Simulation summary

With r2SCAN, we obtain for Mn6S3SeTe2 in Cm, monoclinic (in the unit cell of Zn6S3SeTe2) (remark: doubtful: the cells may differ in a second way, such as a distortion that only some of them made, so their differences needn't come from the stated change) a net magnetization of 2.3 μ_B/atom.

With SevenNet-0 (machine-learned potential), we obtain for ordered BeSe0.5S0.5 in P-4m2, tetragonal an E_f of -0.9 eV/atom.

Calculations on CaMgOS in P6_3mc, hexagonal with PBEsol yield a mean atomic volume of 18 A^3/atom.

Calculations on C7H5F2NO in P2_1, monoclinic (at p = 6 GPa) with DD-r²SCANH yield a calculated E_gap of 5.6 eV.

With GW (G₀W₀@HSE06), we obtain for ordered PtGeTe0.5Se0.5 in P2_1, monoclinic a calculated E_gap of 0.9 eV.

Calculations on Na3InCl6 in R3 (at 1 GPa) with HSE06 yield a calculated E_gap of 5.2 eV.

With PET-OMat-S (machine-learned potential), we obtain for WHfO4 in P2_13, cubic a bulk modulus of 5 GPa.

Calculations on MnCdZn2 in I4/mmm, tetragonal with r2SCAN yield an E_f of 0.0 eV/atom.

Calculations on PbZrSe3 in Pm-3m with PBEsol yield a reflectance R at λ = 589 nm of 51.53 %, a refractive index at a wavelength of 589 nm of 3.368, an extinction coefficient k at 589 nm of 2.952, a refractive index at a wavelength of 193 nm of 1.289 and an extinction coefficient k at 193 nm of 1.504.

With PBEsol, we obtain for PdCN2 in P6_3/mmc, hexagonal (remark: doubtful: a missing or small moment may come from starting with too little spin, or none) a density of states within about 0.4 eV of the Fermi energy of 0.328 states/eV per atom.

With HSE06, we obtain for ordered In0.5Al0.5BN2 in I-42m, tetragonal a mean atomic volume of 9 A^3/atom.

Calculations on CSe2 in Pa-3 (at 1 GPa) with PET-OMat-S+D3(BJ) (machine-learned potential) yield a H − H(R-3c) of 5.000 meV atom⁻¹.

Calculations on ZnGeO3 in Amm2, orthorhombic with WC yield an E_f of -1.5 eV/atom.

With PET-OMat-S (machine-learned potential), we obtain for Nb4Mo2Si3Ge in Immm a mean atomic volume of 16 A^3/atom.

With PBEsol, we obtain for ordered Nb3In0.25Al0.75 in Pmmm, orthorhombic (+0.75% uniaxial strain parallel to [010]) a strain energy of 0.300 meV atom⁻¹ and a σ_uniaxial (tensile > 0) of 1.482 GPa.

Calculations on ordered AlGeTe0.5Se0.5 in P2/m, monoclinic with SG4 yield a calculated E_gap of 0.8 eV.

Calculations on B4P3As in P3m1, trigonal (sheared by +2.4% between the [11-20] and [1-100] axes) with r²SCANh yield a calculated lowest direct band-gap energy E_dir of 2.934 eV.

Calculations on Zr2Cr2CN3 in Imm2 (on the lattice of Zr2Mo2CN3) with r2SCAN yield a net magnetization of 0.3 μ_B/atom.

Calculations on a sheet of PuCl3 with HSE06 (remark: doubtful) yield an EA of 3.9 eV.

Calculations on In2BiSb in P-4m2, tetragonal with r2SCAN yield an E_f of -0.2 eV/atom.

Calculations on HfGeO4 in Cmmm, orthorhombic ((100) biaxial strain, ε = -2.4%) with r2SCAN yield a calculated lowest direct band-gap energy E_dir of 2.364 eV.

With r²SCAN+D3(BJ)-ATM, we obtain for C4H10N2O4 in Pccn, orthorhombic ((010) biaxial strain, ε = +1%) a strain energy of 0.142 meV atom⁻¹ and a mean biaxial stress (tension positive) of 0.270 GPa.

Calculations on Ir5Cu2Ni in R-3m, rhombohedral with MACE-MPA-0 (machine-learned potential) (remark: without LO-TO splitting) yield an ω_max(Γ) of 237 1/cm.

With r2SCAN, we obtain for L12 VCo3 ((001) biaxial strain, ε = +0.8%) a mean atomic volume of 11 A^3/atom. In the lab, unstrained VCo3 (P6/mmm) shows a volume of 11.21 Å³/atom (diffraction).